MnS (space group R-3m), biaxially strained by +3% in the (10-10) plane
functional: GGA-PBEsol
max. atomic spin moment m_s: 4.093 μ_B
strain energy: 12.88 meV per atom
mean in-plane stress (negative in compression): 4.311 GPa
measured: unstrained MnS (α, Fm-3m): ordered moment = 5 μB (for Mn, 4.2 K)

SnTiPb2O6 (space group P4/mmm)
functional: LDA
calculated energy gap: 1.70 eV

HgPbSe2 (space group R3m)
functional: HSE06@PBE
calculated lowest direct bandgap: 1.106 eV

In2Ni3 (space group R-3m), shear strain of +1.2% between the [11-20] and [1-100] directions
functional: GGA-PBE
DOS near E_F (about ±0.2 eV): 0.506 states/eV per atom
strain energy: 0.351 meV per atom
shearing stress (τ): 0.602 GPa

Al3LuC3 (space group P63/mmc), same cell size and shape as ScAl3C3
functional: optB88-vdW
DOS near E_F (about ±0.4 eV): 0.034 states/eV per atom

CuMn2AsSe4 (space group Cm), -1% biaxial strain in the (001) plane
functional: GGA-PBEsol
net magnetization: 0.00 μ_B/atom

MnTe (space group Cmcm), +1.2% uniaxial deformation along [010]
functional: GGA-PBEsol
unit-cell edge length a: 3.872 Å
b lattice parameter: 7.480 Å
c lattice constant: 5.722 Å
volumetric mass density: 7.317 g cm⁻³
nearest-neighbor distance averaged over all atoms: 2.728 Å
shortest center-to-vertex distance in the Te coordination polyhedron: 2.728 Å
measured: unstrained MnTe (hexagonal, P63/mmc): density = 6 g/cm³ (298 K)

GeSi6C7 (space group R3m), +0.5% uniaxial strain along [11-20]
functional: GGA-PBE
harmonic mean of the directional hole effective masses: 0.615 m₀
strain energy: 0.364 meV per atom
axial stress under uniaxial loading (tensile positive): 2.180 GPa

diamond-cubic Ge (space group Fd-3m)
functional: GGA-PBE
average volume per atom: 24.0 Å³/atom
measured: volume = 22.63 Å³/atom (diffraction)

HfS2 (space group P21/c)
functional: GGA-PBEsol
average volume per atom: 19.5 Å³/atom

GaAl4P3As2 (space group Imm2), +2% biaxial strain in the (001) plane
functional: CHGNet 0.3.0 (machine-learned potential)
strain energy: 2.375 meV per atom
mean in-plane stress (negative in compression): 0.829 GPa

Ba2SnTiO6 (space group P4/mmm), at 8 GPa
functional: GGA-PBE
remark: doubtful
harmonic mean of the directional hole effective masses: 1.075 m₀